* FeHgSb2 (space group P-3m1): PET-OMat-S (machine-learned potential) atomic volume 22 Å^3/atom
* wurtzite InP (space group P6₃mc, #186): GGA-PBE atomic volume 26 Å^3/atom; vs measured: InP (F-43m): volume 25.03 Å³/atom (diffraction)
* monoclinic NiPtPd₂Si₄ (space group Pm, #6), (1,1) superlattice: GGA-PBE atomic volume 14 Å^3/atom
* hexagonal SiC (space group P-6m2, #187): DFT-LDA atomic volume 13 Å^3/atom; vs measured: SiC (24-layer polytype, R3m): volume 10.37 Å³/atom (diffraction)
* tetragonal LaCoNiGe₂ (space group P4/nmm, #129), (1,1) superlattice: GGA-PBE atomic volume 18 Å^3/atom
* cubic Hf₄H₇O (space group P-43m, #215): GGA-PBE atomic volume 9 Å^3/atom
* cubic MoO₃: GGA-PBE atomic volume 14 Å^3/atom; vs measured: MoO3 (Pnma): volume 12.69 Å³/atom (diffraction)
* orthorhombic MgZnSe₂ (space group Pmc2₁, #26), (3,3) superlattice: BLYP+D3 atomic volume 25 Å^3/atom
* tetragonal Zn₂TeS (space group P-4m2, #115): PET-OMAD-S+D3(BJ) (machine-learned potential) atomic volume 23 Å^3/atom
* cubic MoWO₆ (space group Fm-3m, #225), (1,1) superlattice: PET-OMAD-S (machine-learned potential) atomic volume 14 Å^3/atom
* tetragonal Ru₄Zn₂SnGe (space group P4/mmm, #123), (3,3) superlattice: GGA-PBEsol atomic volume 14 Å^3/atom
* trigonal Cd₄TeSSe₂ (space group P3m1, #156), (1,1) superlattice: MACE-MPA-0 (machine-learned potential) atomic volume 31 Å^3/atom
* orthorhombic Sn₄SSe₂Te (space group Pmmm, #47): MACE-MPA-0 (machine-learned potential) atomic volume 28 Å^3/atom
* trigonal LaLuY₂O₆ (space group P3m1, #156), (1,1) superlattice: MACE-MPA-0 (machine-learned potential) atomic volume 14 Å^3/atom
* trigonal InGaPSb (space group P3m1, #156): GGA-PBEsol atomic volume 27 Å^3/atom
* triclinic Y₂TaNbO₈ (space group P-1, #2), (2,2) superlattice: MACE-MPA-0 (machine-learned potential) atomic volume 13 Å^3/atom
* trigonal PtSeTe (space group P3m1, #156): PET-MAD-S 1.6 (machine-learned potential) (remark: doubtful: it relaxed to a cell whose proportions differ from the given one's by over 8%) atomic volume 24 Å^3/atom
* orthorhombic Fe₂CoNiB₄ (space group Pmm2, #25), (1,1) superlattice: PET-OMat-S (machine-learned potential) atomic volume 8 Å^3/atom
* hexagonal FeNi₂ (space group P-6m2, #187): GGA-PBE atomic volume 11 Å^3/atom
* tetragonal Zn₄S₂TeSe (space group P-4m2, #115), (1,1) superlattice: PET-OMat-S (machine-learned potential) atomic volume 23 Å^3/atom
* Pb2Sn2S2TeSe (space group Pmm2), 2 + 2 superlattice: GGA-PBE atomic volume 30 Å^3/atom
* HfZr2MoC2N2 (space group Cm), 1 + 1 superlattice: r²SCAN atomic volume 12 Å^3/atom
* tetragonal AlGaN₂ (space group P-4m2, #115), (4,4) superlattice: GGA-PBEsol atomic volume 11 Å^3/atom
* orthorhombic MoGeSi (space group Cmmm, #65): GGA-PBE atomic volume 14 Å^3/atom